Compound  Symmetry  Functional  Remark  Mean atomic volume [Å³ per atom]  lab value
Mg8Au3Sn2  Cmmm  DFT-r2SCAN  -  22.3  -
GdCrO3  Pnma  MACE-MPA-0+D3(BJ) (machine-learned potential)  not the ground state  11.4  volume 11.13 Å³/atom (diffraction)
Mg2AgF5  Cmcm  PET-MAD-S 1.6 (machine-learned potential)  -  12.3  -
NaSr4Ta3O12  Im-3m  MACE-MPA-0 (machine-learned potential)  -  13.9  -
Hf2TlC  P63/mmc  PET-OMAD-S (machine-learned potential)  -  17.4  -
Ba2MgAu  R3m  DFT-PBEsol  -  40.3  -
In4AsNSb2  Pm  PET-OMat-S (machine-learned potential)  -  28.7  -
HgZn2Te3  P3m1  DFT-r2SCAN  -  30.8  -
BaPb2Sc4O9  R-3m  DFT-r2SCAN  -  14.2  -
CrPd4  I4/m  DFT-PBEsol  not the ground state  14.3  -
LaYMg2Cd4  P4/mmm  DFT-r2SCAN  -  24.3  -
Li2Ga2SeTe3  C2  MACE-MPA-0+D3(BJ) (machine-learned potential)  -  27.1  -
L10 CoNi  -  DFT (LDA)  -  10.0  -
In2Al3GaTe5Se  Cm  HSE06+D3  -  32.2  -
AgInTeSe  I2_12_12_1  DFT-r2SCAN  -  31.0  -
Cd2Hg4Se3S3  P1  MACE-MPA-0+D3(BJ) (machine-learned potential)  -  27.6  -
La3ZnIn2  P4/mmm  DFT-r2SCAN  -  29.5  -
Cs3RbPd2Se4  Cm  SevenNet-l3i5+D3(BJ) (machine-learned potential)  -  31.4  -
Ti5Nb4  Fmmm  DFT-r2SCAN  -  17.5  -
Ag2AuIn  Imm2  MACE-MPA-0 (machine-learned potential)  -  18.9  -
MnP-type PdSi  Pnma  r2SCAN+rVV10+SOC  -  14.6  volume 14.65 Å³/atom (diffraction)
Ti2PtNiAl2  P-6m2  DFT-r2SCAN  -  14.6  -
V3Ru5  Pbam  DFT-PBEsol  -  13.2  -
Ta2MoCrN4  P-6m2  DFT-r2SCAN  -  9.9  -